DFT results

ZrTi2 (space group P6/mmm, #191), +0.5% biaxial strain in the (0001) plane by EAM (force field) → strain energy 0.704 meV per atom, mean biaxial stress (tension positive) 1.139 GPa
CuInSi (space group I4mm) by LDA → cell volume per atom 16.4 Å^3/atom
GaAlAsSb (space group R3m, #160) by HSE06@PBE → calculated energy gap 1.02 eV
As2Te3, sheet by PBE → VBM depth below vacuum 4.44 eV
KLaHf2O6 (space group Fm-3m, #225) by r2SCAN → incompressibility 180 GPa
TaVO5 (space group I4mm, #107) by PBE → cell volume per atom 17.4 Å^3/atom [expt.: TaVO5 (Pnma): volume = 16.19 Å³/atom (diffraction)]
HfGeSiO6 (space group P2, #3) by PBEsol → lowest zone-centre optic mode frequency (negative when imaginary) -79.26 cm⁻¹
α-quartz SiO2 (space group P3_121, #152), +2% uniaxial strain along [0001], other dimensions held by non-SCC DFTB (tight binding) → strain energy 1.064 meV per atom, σ_uniaxial (tensile > 0) 1.373 GPa